Simulation summary

crystal & symmetry & case & theory & result & experiment \\
\hline
D03 Fe$_{3}$Ga & Fm-3m & - & MS1 & average DOS within approximately ±0.4 eV of the Fermi level 0.860 states/eV per atom; spin polarization around the Fermi energy -51.32 %; largest on-site spin moment 2.459 μB & ordered moment 1.7 μB (for Fe) \\
Y$_{3}$Co$_{2}$Zn & P4/mmm & - & PET-OMat-S (machine-learned potential) & isotropic shear modulus μ (Hill approximation) 28.05 GPa; Young's modulus E in the Hill approximation 74.05 GPa; c$_{11}$ 118.4 GPa; c$_{12}$ 46.50 GPa; c$_{13}$ 52.21 GPa; c$_{33}$ 84.32 GPa & - \\
TiHfTaSe$_{6}$ & P3m1 & neutral selenium vacancy (VSe) (site 2 of 6), 36-atom cell & r2SCAN+D3(BJ) & average DOS within approximately ±0.4 eV of the Fermi level 0.423 states/eV per atom & - \\
ScCo$_{6}$Ge$_{6}$ & P6/mmm & (10-11) surface plane, 7.5 Å film & HISS & calculated energy band gap 0.00 eV & - \\
Fe2NiGa & F-43m & (110) surface, 6.0 Å film & PBEsol+DMFT & largest paramagnetic-state d-shell local moment at long times 2.571 μB; maximum short-time (τ = 0) d-shell moment 2.770 μB & - \\
HfTaS2Se2 & C2/m & - & r2SCAN+D3(BJ) & ΔE$_{f}$ -1.36 eV per atom & - \\
CoCu2Al2 & I4mm & (110) surface, 4.2 Å film & HISS & average DOS within approximately ±0.2 eV of the Fermi level 0.244 states/eV per atom; spin polarization around the Fermi energy 4.64 %; largest on-site spin moment 1.877 μB & - \\
Pd$_{2}$CoCuIn$_{8}$ & I4/mmm & - & HSE & K$_{0}$ 83 GPa & - \\